DFT results

| crystal | space group | system | theory | remark | result | measured |
|---|---|---|---|---|---|---|
| CaScPt2Al | I-4m2 | neutral Ca-on-Sc antisite, 45-atom cell | vdW-DF-cx | - | DOS near E$_{F}$ (about ±0.4 eV) 0.551 states/eV per atom | - |
| ZrLa$_{2}$CaO$_{6}$ | R3, No. 146 | point defect Hf$_{La}$ (site 2 of 2), 1/6 substitution | DFT-HSE06 | - | calculated widest gap in the density of states around E$_{F}$ 4.302 eV; calculated gap between the highest occupied and lowest unoccupied levels 1.144 eV; M$_{tot}$ per cell 1 μB; largest local magnetic moment (spin contribution) 0.369 μB | - |
| AlZnCuPd(110) surface | F$\bar{4}$3m, No. 216 | 10.6 Å slab | r2SCAN+SOC | - | WF 4.81 eV | - |
| HgZnSeTe | R3m | neutral Zn-on-Hg antisite (next to 3 Se and 1 Te), 32-atom cell, from the pure elements | AM05 | doubtful: it includes the strain energy of another functional's geometry | ΔE$_{f}$ -0.33 eV | - |
| MnP-type NiSi | Pnma | - | DFT-r2SCAN | - | lattice parameter a 5.140 Å; cell length b 3.315 Å; lattice parameter c 5.588 Å; crystal density 6.054 g cm⁻³; average nearest-neighbor distance 2.265 Å; average nearest-neighbor distance around Ni (CN = 10) 2.470 Å | a = 5.175, b = 3.332, c = 5.609 Å (diffraction, on the paper's own axes), density = 5.92 g/cm³ (orthorhombic, theoretical density) |
| RuCaBa$_{2}$O$_{6}$(110) surface | Fm$\bar{3}$m, No. 225 | 11.7 Å slab | MACE-MPA-0 (machine-learned potential) | not the ground state | surface energy σ 0.90 J m⁻² | - |
| RhYBC | P4/nmm, No. 129 | point defect N$_{C}$, 1/8 substitution | DFT-HSE06 | - | DOS near E$_{F}$ (about ±0.4 eV) 0.293 states/eV per atom | - |
| Co$_{3}$LuB$_{2}$ | P6/mmm, No. 191 | neutral point defect H$_{i}$, 36-atom supercell, referenced to the pure elements | DFT-PBEsol | - | ΔE$_{f}$ 0.05 eV | - |
| anti-CdI2-type dititanium monoxide | P$\bar{3}$m1, No. 164 | - | HSE03 | - | DOS near E$_{F}$ (about ±0.4 eV) 0.282 states/eV per atom | - |
| Zn$_{3}$Cu$_{2}$(100) surface | Fdd2, No. 43 | 6.5 Å slab | optB88-vdW | doubtful: the cells may differ in a second way, such as a distortion that only some of them made, so their differences needn't come from the stated change | WF 4.62 eV | - |
| TlGe$_{3}$SbTe$_{5}$ | Cm, No. 8 | neutral point defect Sb$_{Te}$ (site 1 of 5), 30-atom supercell, referenced to the pure elements | PET-OMat-S (machine-learned potential) | - | ΔE$_{f}$ 0.74 eV | - |
| W$_{7}$Ti | Im$\bar{3}$m, No. 229 | point defect Hf$_{Ti}$, 1/4 substitution | r2SCAN+SOC | - | DOS near E$_{F}$ (about ±0.4 eV) 0.414 states/eV per atom | - |
| ScNbB3 | Cmcm | (001) surface, 10.9 Å film | DFT-PBEsol | - | calculated E$_{gap}$ 0.00 eV | - |
| A15 niobium-three-tin | - | point defect Li$_{Nb}$, 1/24 substitution | DFT-PBEsol | - | substitution energy E$_{sub}$ 0.48 eV | - |
| La$_{3}$GeS$_{2}$(11$\bar{2}$0) surface | P$\bar{3}$m1, No. 164 | 8.5 Å slab | SOGGA | - | DOS near E$_{F}$ (about ±0.2 eV) 0.555 states/eV per atom | - |
| Cs2NiBr5 | I4mm | - | r2SCAN+rVV10 | doubtful: it includes the strain energy of another functional's geometry | ΔE$_{f}$ -1.47 eV atom⁻¹ | - |
| CdIn2Se4 | Fmm2 | Sc substituting for In (site 2 of 2), 1 in 8 | r2SCAN+rVV10 | - | substitution energy E$_{sub}$ -2.23 eV | - |
| NbTa$_{4}$Ti$_{2}$ | P$\bar{1}$, No. 2 | neutral point defect Ta$_{Nb}$, 35 atoms per supercell | r2SCAN+SOC | - | DOS near E$_{F}$ (about ±0.4 eV) 1.324 states/eV per atom | - |
| W$_{3}$VSe$_{8}$ | Pmm2, No. 25 | neutral point defect v$_{W}$ (site 3 of 3), 24 atoms per supercell | r2SCAN+D3(BJ) | - | avg. 1NN radial relaxation around the defect (+ outward, − inward) 0.006 Å; largest host-atom relaxation distance 0.095 Å | - |
| CaZrCu2 | P4/mmm | - | r2SCAN+SOC | - | DOS near E$_{F}$ (about ±0.4 eV) 0.767 states/eV per atom | - |
| MoNiP | Pnma | - | DFT-r2SCAN | - | DOS near E$_{F}$ (about ±0.4 eV) 0.706 states/eV per atom | - |
| Sn$_{2}$Hf$_{6}$Ge | - | film with its surfaces parallel to the (10$\bar{1}$0) planes, about 13 Å thick, orientation given in the ordered crystal's axes, with indium in place of the outermost tin | DFT-HSE06 | - | WF 4.01 eV | - |
| MgZn7S8 | P3m1 | neutral Mg-on-Zn antisite (site 1 of 3), 32-atom cell, from the pure elements | DFT-PBEsol | - | ΔE$_{f}$ -1.09 eV | - |
| AlCoCl$_{6}$ | - | point defect Rh$_{Co}$ in a sheet, 1/4 substitution | DFT-HSE06 | - | ionisation energy 8.25 eV | - |
| RuSe$_{2}$ (ruthenium diselenide) | C2/m, No. 12 | atomically thin sheet, 2-layer-thick film | r2SCAN+D3(BJ) | - | ionisation energy 5.26 eV | - |
| Ni$_{8}$Ti | I4/mmm, No. 139 | - | DFT-PBEsol | - | ΔE$_{f}$ -0.21 eV atom⁻¹ | - |
| NiRuSc$_{2}$ | P4/mmm, No. 123 | - | DFT-PBEsol | - | atomic volume 15.6 Å³/atom | - |
| Cs4KLiFe2F12 | R-3m | Pb substituting for Fe, 1 in 4 | DFT-PBEsol | - | M$_{tot}$ per cell 16 μB; largest local magnetic moment (spin contribution) 4.008 μB | - |
| PbZrO$_{3}$ (lead(II) zirconate) | Imma, No. 74 | point defect Sc$_{Zr}$, 1/6 substitution | vdW-DF-C09 | - | calculated widest gap in the density of states around E$_{F}$ 2.063 eV; calculated gap between the highest occupied and lowest unoccupied levels 0.000 eV | - |
| GaAl5As6 | P2 | neutral As vacancy (next to 3 Al and 1 Ga), 24-atom cell, from the pure elements | DFT-HSE06 | doubtful: it includes the strain energy of another functional's geometry | ΔE$_{f}$ 4.32 eV | - |
| ilmenite-type lithium metaniobate | R$\bar{3}$, No. 148 | point defect Gd$_{Nb}$, 1/8 substitution | DFT-PBEsol | - | substitution energy E$_{sub}$ 3.01 eV | - |
| CoCuAl2 | Cmme | - | TM | - | DOS near E$_{F}$ (about ±0.4 eV) 0.164 states/eV per atom | - |